Task: estimate the PET-OMAD-S (machine-learned potential) result for MgPb7Se8 (space group C2/m, #12).
Answer: ΔHf -0.6 eV per atom

Q: What does PET-OMat-S (machine-learned potential) give for Pd6Au5In(0 0 1) (space group Immm, #71) (d_slab = 6.2 Å)?
A: The E_surf is 1.1 J/m2.

In the lab, UN (Fm-3m) shows a volume of 14.56 Å³/atom (diffraction).
Task: estimate the MACE-MPA-0 (machine-learned potential) result for UN (space group Fm-3m).
Answer: mean atomic volume 14 Å3/atom

Q: What does PET-OMat-S+D3(BJ) (machine-learned potential) give for TiSi3C4 (space group Cm, #8)?
A: The bulk modulus K is 200 GPa.